Computed values

With r²SCAN+D3, we obtain for zinc-blende AlAs (F-43m) an isotropic shear modulus of 45.2 GPa, an isotropic Young's modulus of 114 GPa, an isotropic Poisson's ratio of 0.257, an elastic constant C11 of 119 GPa, an elastic constant C12 of 57.8 GPa and an elastic constant C13 of 57.8 GPa. In experiments on it, the shear modulus is 42.4 GPa, the Young's modulus is 116 GPa, the Poisson's ratio is 0.26 (zincblende), the C11 is 119.3 GPa (zinc blende, 300 K) and the C12 is 57.2 GPa (zinc blende, 300 K). With SCAN, we obtain for Be2SiO4 (R-3) an isotropic shear modulus of 105 GPa, an isotropic Young's modulus of 267 GPa, an isotropic Poisson's ratio of 0.267, an elastic constant C11 of 336 GPa, an elastic constant C12 of 140 GPa and an elastic constant C13 of 91.3 GPa. Measurements on Be2SiO4 (R-3) find a shear modulus of 98.9 GPa (phenacite, single crystal, 298 K, isotropic average), a C11 of 341.9 GPa (phenacite, single crystal, 298 K), a C12 of 148 GPa and a C13 of 136 GPa. With LDA, we obtain for iridium (Ir) an isotropic shear modulus of 251 GPa, an isotropic Young's modulus of 625 GPa, an isotropic Poisson's ratio of 0.245, an elastic constant C11 of 673 GPa, an elastic constant C12 of 275 GPa and an elastic constant C13 of 275 GPa. When it is measured, the shear modulus is 209.7 GPa, the Young's modulus is 528 GPa (fcc), the Poisson's ratio is 0.26, the C11 is 580 GPa (single crystal, 300 K) and the C12 is 242 GPa (fcc, 298 K). With PBE0, we obtain for chalcopyrite cadmium tin arsenide an isotropic shear modulus of 27.7 GPa, an isotropic Young's modulus of 71.4 GPa, an isotropic Poisson's ratio of 0.288, an elastic constant C11 of 80.7 GPa, an elastic constant C12 of 43.5 GPa and an elastic constant C13 of 44.4 GPa. When CdSnAs2 (I-42d) is measured, the Young's modulus is 75 GPa. Calculations on chalcopyrite cadmium germanium arsenide (I$\bar{4}$2d) with PBE yield an isotropic shear modulus of 27.1 GPa, an isotropic Young's modulus of 69.4 GPa, an isotropic Poisson's ratio of 0.280, an elastic constant C11 of 79.2 GPa, an elastic constant C12 of 39.6 GPa and an elastic constant C13 of 41.0 GPa. In the lab, it shows a shear modulus of 29.5 GPa, a Young's modulus of 74 GPa, a Poisson's ratio of 0.32, a C11 of 98 GPa (single crystal), a C12 of 59.6 GPa (tetragonal, single crystal, 298 K) and a C13 of 59.7 GPa (chalcopyrite, single crystal, 290 K, ultrasonic wave velocity). Calculations on zinc-blende ZnS with r²SCAN+D3 yield an isotropic shear modulus of 35.8 GPa, an isotropic Young's modulus of 93.7 GPa, an isotropic Poisson's ratio of 0.308, an elastic constant C11 of 110 GPa, an elastic constant C12 of 67.2 GPa and an elastic constant C13 of 67.2 GPa. Experiment gives it a shear modulus of 33 GPa (cubic, 293 K, polycrystal average from single-crystal data), a Young's modulus of 75 GPa (zincblende), a Poisson's ratio of 0.29 (sphalerite, CVD material), a C11 of 104 GPa (cubic, single crystal) and a C12 of 66.6 GPa (zincblende). Calculations on terbium vanadate (TbVO$_4$) (I4$_1$/amd) with LDA yield an isotropic shear modulus of 53.1 GPa, an isotropic Young's modulus of 143 GPa, an isotropic Poisson's ratio of 0.346, an elastic constant C11 of 282 GPa, an elastic constant C12 of 57.0 GPa and an elastic constant C13 of 95.2 GPa. Experiment gives it a C11 of 240 GPa and a C12 of 55 GPa. With PBE+D3, we obtain for sylvanite (AuAgTe$_4$) an isotropic shear modulus of 23.9 GPa, an isotropic Young's modulus of 59.8 GPa, an isotropic Poisson's ratio of 0.252, an elastic constant C11 of 67.3 GPa, an elastic constant C12 of 33.6 GPa and an elastic constant C13 of 22.7 GPa. With SCAN, we obtain for YAG (yttrium aluminum garnet) an isotropic shear modulus of 114 GPa, an isotropic Young's modulus of 286 GPa, an isotropic Poisson's ratio of 0.248, an elastic constant C11 of 340 GPa, an elastic constant C12 of 113 GPa and an elastic constant C13 of 113 GPa. Experimentally, Y3Al5O12 (Ia-3d) has a shear modulus of 115.7 GPa (ceramic), a Young's modulus of 283.6 GPa (ceramic), a Poisson's ratio of 0.25 (single crystal, 295 K, from measured single-crystal elastic constants), a C11 of 333.5 GPa (garnet) and a C12 of 111 GPa (single crystal). With revTPSS, we obtain for alpha-magnesium bismuthide an isotropic shear modulus of 16.8 GPa, an isotropic Young's modulus of 44.1 GPa, an isotropic Poisson's ratio of 0.316, an elastic constant C11 of 63.7 GPa, an elastic constant C12 of 34.7 GPa and an elastic constant C13 of 23.1 GPa. Experimentally, it has a shear modulus of 13.4 GPa (resonant ultrasound spectroscopy) and a Young's modulus of 36 GPa (by resonant ultrasound spectroscopy). With r²SCAN+D3, we obtain for Cr3C2 (Pnma) an isotropic shear modulus of 172 GPa, an isotropic Young's modulus of 418 GPa, an isotropic Poisson's ratio of 0.215, an elastic constant C11 of 361 GPa, an elastic constant C12 of 150 GPa and an elastic constant C13 of 156 GPa. Experimentally, it has a shear modulus of 182 GPa (polycrystal, ultrasonic interferometry), a Young's modulus of 400 GPa and a Poisson's ratio of 0.28. Calculations on AlNb$_4$C$_3$ MAX phase with PBE+D3 yield an isotropic shear modulus of 157 GPa, an isotropic Young's modulus of 385 GPa, an isotropic Poisson's ratio of 0.222, an elastic constant C11 of 447 GPa, an elastic constant C12 of 131 GPa and an elastic constant C13 of 140 GPa. Measurements on AlNb4C3 (P63/mmc) find a shear modulus of 127 GPa (413 MAX phase), a Young's modulus of 306 GPa and a Poisson's ratio of 0.2 (413 MAX phase). Calculations on elemental silver (Ag) with HSEsol yield an isotropic shear modulus of 32.5 GPa, an isotropic Young's modulus of 88.7 GPa, an isotropic Poisson's ratio of 0.364, an elastic constant C11 of 130 GPa, an elastic constant C12 of 97.8 GPa and an elastic constant C13 of 97.8 GPa. In experiments on Ag (Fm-3m), the shear modulus is 30.3 GPa (fcc), the Young's modulus is 80 GPa (bulk), the Poisson's ratio is 0.37 (fcc), the C11 is 124 GPa (A1, single crystal, 298 K, adiabatic) and the C12 is 93 GPa (cubic, single crystal, 298 K, adiabatic). With BLYP, we obtain for AlTa$_4$C$_3$ (P6$_3$/mmc) an isotropic shear modulus of 136 GPa, an isotropic Young's modulus of 338 GPa, an isotropic Poisson's ratio of 0.239, an elastic constant C11 of 403 GPa, an elastic constant C12 of 136 GPa and an elastic constant C13 of 132 GPa. When it is measured, the shear modulus is 132 GPa, the Young's modulus is 324 GPa and the Poisson's ratio is 0.23 (β). Calculations on B2 ruthenium aluminide with OFR2 yield an isotropic shear modulus of 113 GPa, an isotropic Young's modulus of 289 GPa, an isotropic Poisson's ratio of 0.283, an elastic constant C11 of 339 GPa, an elastic constant C12 of 163 GPa and an elastic constant C13 of 163 GPa. In experiments on RuAl (Pm-3m), the shear modulus is 106 GPa (polycrystal, experimental column of Table 8), the Young's modulus is 271 GPa (polycrystal, experimental column of Table 8) and the Poisson's ratio is 0.28 (polycrystal, experimental column of Table 8). With RPBE, we obtain for chalcopyrite copper gallium disulfide (I$\bar{4}$2d) an isotropic shear modulus of 34.5 GPa, an isotropic Young's modulus of 88.1 GPa, an isotropic Poisson's ratio of 0.278, an elastic constant C11 of 94.5 GPa, an elastic constant C12 of 51.0 GPa and an elastic constant C13 of 52.1 GPa. Calculations on neodymium hexaboride (NdB$_6$) (Pm$\bar{3}$m) with HSE06 yield an isotropic shear modulus of 116 GPa, an isotropic Young's modulus of 287 GPa, an isotropic Poisson's ratio of 0.239, an elastic constant C11 of 490 GPa, an elastic constant C12 of 29.6 GPa and an elastic constant C13 of 29.6 GPa. In experiments on it, the C11 is 469 GPa (single crystal, 200 K, ultrasonic) and the C12 is 73 GPa (single crystal, 200 K, ultrasonic). With r²SCANh, we obtain for c-indium(III) oxide an isotropic shear modulus of 67.2 GPa, an isotropic Young's modulus of 179 GPa, an isotropic Poisson's ratio of 0.331, an elastic constant C11 of 264 GPa, an elastic constant C12 of 133 GPa and an elastic constant C13 of 133 GPa. When In2O3 (phase not stated) is measured, the Young's modulus is 160.03 GPa (film, 298 K, crystallised by plasma bombardment at -800 V bias, on glass, 30 nm indentation depth, nanoindentation). With PBE0, we obtain for lutetium nickel borocarbide (LuNi$_2$B$_2$C) (I4/mmm) an isotropic shear modulus of 75.0 GPa, an isotropic Young's modulus of 200 GPa, an isotropic Poisson's ratio of 0.334, an elastic constant C11 of 289 GPa, an elastic constant C12 of 158 GPa and an elastic constant C13 of 160 GPa. Experiment gives it a C11 of 293.9 GPa (77 K, ultrasonic phase method) and a C12 of 163.4 GPa (77 K, ultrasonic phase method). With LDA, we obtain for Be3Mn4Si3O12S (P-43n) an isotropic shear modulus of 42.5 GPa, an isotropic Young's modulus of 115 GPa, an isotropic Poisson's ratio of 0.349, an elastic constant C11 of 168 GPa, an elastic constant C12 of 106 GPa and an elastic constant C13 of 106 GPa. With vdW-DF-cx, we obtain for calcite (calcium carbonate) an isotropic shear modulus of 32.5 GPa, an isotropic Young's modulus of 85.7 GPa, an isotropic Poisson's ratio of 0.319, an elastic constant C11 of 154 GPa, an elastic constant C12 of 62.3 GPa and an elastic constant C13 of 57.2 GPa. Experiment gives it a shear modulus of 30.6 GPa (calcite, isotropic polycrystal average), a Young's modulus of 88.3 GPa (polycrystal, pressed powder compact, 8 um particles, extrapolated to zero porosity, beam bending), a Poisson's ratio of 0.317 (calcite, 298 K, Hill average from measured single-crystal stiffnesses, ultrasonic pulse), a C11 of 148.06 GPa (calcite, single crystal, 300 K), a C12 of 55.4 GPa (calcite, single crystal, 298 K) and a C13 of 51.1 GPa (calcite). With MS2, we obtain for scheelite-type barium molybdate an isotropic shear modulus of 24.6 GPa, an isotropic Young's modulus of 65.0 GPa, an isotropic Poisson's ratio of 0.324, an elastic constant C11 of 94.7 GPa, an elastic constant C12 of 54.3 GPa and an elastic constant C13 of 44.2 GPa. With r²SCAN+D4, we obtain for chalcopyrite zinc tin arsenide (I$\bar{4}$2d) an isotropic shear modulus of 36.0 GPa, an isotropic Young's modulus of 91.0 GPa, an isotropic Poisson's ratio of 0.264, an elastic constant C11 of 95.2 GPa, an elastic constant C12 of 48.6 GPa and an elastic constant C13 of 48.2 GPa. Measurements on it find a Young's modulus of 98 GPa. With r²SCAN+D4, we obtain for lead bromofluoride (PbBrF) (P4/nmm) an isotropic shear modulus of 18.9 GPa, an isotropic Young's modulus of 49.6 GPa, an isotropic Poisson's ratio of 0.315, an elastic constant C11 of 81.0 GPa, an elastic constant C12 of 42.0 GPa and an elastic constant C13 of 36.7 GPa.